First-principles data

crystal & space group & functional & result & observed \\
\hline
Li2ZnO2 & P2_1/c & HSE06 hybrid DFT & theoretical minimum vertical gap between the valence and conduction bands 4.40 eV & - \\
cubic CsSnCl3 & - & HSEsol & theoretical minimum vertical gap between the valence and conduction bands 1.06 eV; theoretical fundamental gap including spin–orbit effects 0.69 eV; crystal density 3.54 g/cc; decomposition energy ΔEd (compound minus competing phases) 21 meV atom⁻¹ & optical gap = 2.83 eV (at room temperature, by diffuse reflectance, on a powder); CsSnCl3 (monoclinic, P21/c): density = 3.46 g/cm³ (single crystal, X-ray density) \\
BaMgCdP2 & P3m1 & HSE06 hybrid DFT & theoretical minimum vertical gap between the valence and conduction bands 1.85 eV; crystal density 4.41 g/cc; decomposition energy ΔEd (compound minus competing phases) -8 meV atom⁻¹ & - \\
Nowotny–Juza LiCdAs & - & HSE06 hybrid DFT & theoretical minimum vertical gap between the valence and conduction bands 0.69 eV & - \\
MnSiF6 & P312 & r²SCANh & theoretical minimum vertical gap between the valence and conduction bands 6.43 eV; crystal density 3.65 g/cc & - \\
Ca(OH)2·H2O & Pmc2_1 & r²SCAN+rVV10 & theoretical minimum vertical gap between the valence and conduction bands 5.28 eV & - \\
Rb4CuO2I2 & Ibam & r²SCAN+rVV10 & theoretical minimum vertical gap between the valence and conduction bands 1.26 eV & - \\
CuInSe2 & Pna21 & HSE06 hybrid DFT & theoretical minimum vertical gap between the valence and conduction bands 0.77 eV & CuInSe2 (chalcopyrite, I-42d): band gap = 1.02 eV (300 K) \\
SrV2O6 & Cmce & HSE06 hybrid DFT & theoretical minimum vertical gap between the valence and conduction bands 4.64 eV & - \\
Rb2LiTlF6 & Fm-3m & HSE06 hybrid DFT & theoretical minimum vertical gap between the valence and conduction bands 5.50 eV & - \\
FeGa2Se4 & P-42m & r2SCAN meta-GGA & theoretical minimum vertical gap between the valence and conduction bands 1.04 eV & - \\
Na2TiF6 & P-3m1 & r2SCAN meta-GGA & theoretical minimum vertical gap between the valence and conduction bands 5.37 eV & - \\
RbNaCdTe2 & I-4m2 & HSEsol & theoretical minimum vertical gap between the valence and conduction bands 1.79 eV; crystal density 4.66 g/cc; decomposition energy ΔEd (compound minus competing phases) 17 meV atom⁻¹ & - \\
TlSnSbSe3 & P6_3 & HSE06 hybrid DFT & theoretical minimum vertical gap between the valence and conduction bands 0.93 eV & - \\
delafossite AgInO2 & - & HSE06 hybrid DFT & theoretical minimum vertical gap between the valence and conduction bands 2.52 eV & smallest direct gap = 3.0 eV (3-layer polytype, powder, diffuse reflectance) \\
Gd4N2S3 & C2/m & r2SCAN meta-GGA & theoretical minimum vertical gap between the valence and conduction bands 1.68 eV & - \\
Ba2CdWO6 & R-3 & PBE0 & theoretical minimum vertical gap between the valence and conduction bands 5.61 eV; crystal density 7.61 g/cc; decomposition energy ΔEd (compound minus competing phases) -30 meV atom⁻¹ & - \\
CaSiN2 & I-42d & r2SCAN meta-GGA & theoretical minimum vertical gap between the valence and conduction bands 4.69 eV & CaSiN2 (orthorhombic, Pbca): optical gap = 4.16 eV (powder, diffuse reflection spectrum) \\
Li3Mn2GeP & P4mm & r2SCAN meta-GGA & theoretical minimum vertical gap between the valence and conduction bands 1.04 eV & - \\
RbLiMnO2 & Amm2 & HSE06 hybrid DFT & theoretical minimum vertical gap between the valence and conduction bands 2.28 eV & - \\
Cs2Be2O3 & P2_1/c & HSE06 hybrid DFT & theoretical minimum vertical gap between the valence and conduction bands 4.88 eV & - \\
VMoF6 & R3 & r²SCAN+U & theoretical minimum vertical gap between the valence and conduction bands 1.31 eV & - \\
FeCrO(PO4) & C2/c & r²SCAN+U & theoretical minimum vertical gap between the valence and conduction bands 1.96 eV & - \\
SOCl2 & P-1 & HSE06 hybrid DFT & theoretical minimum vertical gap between the valence and conduction bands 4.67 eV & - \\
NaAgCl2 & P63mc & HSE06 hybrid DFT & theoretical minimum vertical gap between the valence and conduction bands 4.14 eV & - \\
NaLuF4 & P3 & HSE06 hybrid DFT & theoretical minimum vertical gap between the valence and conduction bands 9.62 eV; crystal density 6.41 g/cc & - \\
NHCl4 & P-1 & r²SCAN+D4 & theoretical minimum vertical gap between the valence and conduction bands 2.78 eV & - \\
K2PdF6 & P-3m1 & HSE06 hybrid DFT & theoretical minimum vertical gap between the valence and conduction bands 4.39 eV & - \\
CsAuTeO5 & Cmcm & HSE06 hybrid DFT & theoretical minimum vertical gap between the valence and conduction bands 3.60 eV & - \\
double perovskite La2NiRuO6 & - & HSE06 hybrid DFT & theoretical minimum vertical gap between the valence and conduction bands 1.81 eV; crystal density 7.21 g/cc & - \\
Sr2Au3P2I & R-3m & DFT (PBE) & theoretical minimum vertical gap between the valence and conduction bands 0.51 eV & - \\
Mg2Cd3S5 & R3m & r²SCAN+rVV10 & theoretical minimum vertical gap between the valence and conduction bands 1.99 eV & - \\